compound, symmetry, system, method, result, observed
CrCo, P4/mmm, -, GGA-PBE, shear modulus μ 143 GPa; tensile modulus 362 GPa, -
KW(PO4)2, C2/m, -, r²SCAN, maximum on-site magnetic moment 0.44 μB; spontaneous magnetization 0.07 T; magnetic energy difference ΔE = E_other − EFM (lowest-energy other order) 0.0 meV per magnetic atom, -
Tl2Hg3Se4, C2/c, -, HSE, calculated lowest direct bandgap 2.11 eV, optical gap = 1.57 eV (at an unstated temperature)
PbB2O3F2, Pba2, -, r2SCAN+rVV10, shear modulus μ 53.1 GPa; tensile modulus 131 GPa, -
KTe2Cl, Cmcm, -, optB86b-vdW, V/N 31.9 Å³ per atom, -
Ni3Co3O8, Pmm2, -, r2SCAN+U, V/N 10.2 Å³ per atom, -
IrO3, Pnma, -, r2SCAN+rVV10, V/N 10.6 Å³ per atom, -
ZrCuSiAs-type LaZnAsO, P4/nmm, "gap: G0W0, wavelength: 808, thickness: 500", r2SCAN with independent particles and G0W0's gap, spread of the absorption onset energy E_onset between polarisations 0.59 eV; abs. coeff. (808 nm) 0.00 per μm; theoretical maximum solar cell efficiency for a film 500 nm thick 4.3 %; independent-particle electronic dielectric constant 8.22, -
BaCoO2, C2/c, -, r²SCAN, calculated lowest direct bandgap 0.39 eV, -
Y2Fe9Al8, R-3m, -, r²SCAN, E_f -0.32 eV per atom, -
GaOI, P4/nmm, -, r2SCAN+D4, E_f -1.28 eV per atom, -
CaBiO2Br, I4mm, -, HSE, calculated band gap 3.20 eV, -
CsHgF, P4/nmm, -, r²SCAN, V/N 29.5 Å³ per atom, -
LaPd2Ga, Cmcm, -, r²SCAN, E_f -0.84 eV per atom, -
potassium chlorate, R3m, -, GGA-PBE, V/N 18.3 Å³ per atom, KClO3 (P21/m): volume = 17.05 Å³/atom (diffraction)
FeNiP, P4/nmm, -, r²SCAN, V/N 11.4 Å³ per atom, -